First-principles data

Co2PuBr8 (C2/m); r²SCAN+U+rVV10; average volume per atom 31.1 Å³ per atom
PbMn2F8 (I-42m); r²SCAN+U; average volume per atom 13.5 Å³ per atom
Ba4Ag3Au (Pm); r²SCAN; average volume per atom 35.4 Å³ per atom
Sc2TiPt3 (Immm); r²SCAN; average volume per atom 17.6 Å³ per atom
VPt14Zn (P4/mmm); r²SCAN; average volume per atom 15.0 Å³ per atom
ScNbGaC (P-6m2); r²SCAN; average volume per atom 15.4 Å³ per atom
RbAuC2 (P4/mmm); r²SCAN; average volume per atom 26.2 Å³ per atom
MgH2P2O7 (C2/c); r²SCAN; average volume per atom 10.1 Å³ per atom
HfAuZn2 (P4/mmm); r²SCAN; average volume per atom 16.9 Å³ per atom
Y3RuIn3Sn2 (P-62m); r²SCAN; average volume per atom 24.3 Å³ per atom
Ta3SeI3Br4 (P3m1); r²SCAN+rVV10; average volume per atom 28.1 Å³ per atom
Gd2Au5Al10Si2 (I4/mmm); r²SCAN; average volume per atom 18.5 Å³ per atom
Pd5AgAu6 (Cmmm); r²SCAN; average volume per atom 16.3 Å³ per atom
La2AgZn3Ge4 (P-4m2); r²SCAN; average volume per atom 20.1 Å³ per atom
CrPaOsO6 (P-31c); r²SCAN+U; average volume per atom 11.6 Å³ per atom
Li3CeSb2 (P-3m1); r²SCAN; average volume per atom 22.8 Å³ per atom
C8H18Cl3O5Pr (P-1); r²SCAN+rVV10; average volume per atom 9.9 Å³ per atom
Mg16Al12Ge (Cm); r²SCAN; average volume per atom 19.6 Å³ per atom
CsMn4O8 (C2/m); r²SCAN+U; average volume per atom 16.2 Å³ per atom
ErCuAl (P-62m); r²SCAN; average volume per atom 18.4 Å³ per atom
AgZn4Al (F-43m); r²SCAN; average volume per atom 15.1 Å³ per atom
TeSe2 (P2); r²SCAN+rVV10; average volume per atom 29.2 Å³ per atom
Sr2NiPt4Ge3 (P-4m2); r²SCAN; average volume per atom 19.2 Å³ per atom
Y3Ag2Al4 (C2/m); r²SCAN; average volume per atom 21.5 Å³ per atom
SrEuMnSe3 (Cmcm); r²SCAN+rVV10; average volume per atom 27.1 Å³ per atom
Na3PuBr7 (Cm); r²SCAN+U; average volume per atom 35.8 Å³ per atom
Na4Cu(P3O9)2·4H2O (P-1); r²SCAN; average volume per atom 10.8 Å³ per atom; vs experiment: volume = 11.05 Å³/atom (diffraction)
LaAg2Al3 (P6/mmm); r²SCAN; average volume per atom 19.9 Å³ per atom
MnRhZn2 (I4/mmm); r²SCAN; average volume per atom 13.7 Å³ per atom
Cs2MoC2O4S5 (Pna21); r²SCAN; average volume per atom 22.9 Å³ per atom; vs experiment: volume = 22.09 Å³/atom (diffraction)
K2AgFeCl6 (P21/c); r²SCAN+U+rVV10; average volume per atom 24.5 Å³ per atom
CaPtP (P213); r²SCAN; average volume per atom 20.1 Å³ per atom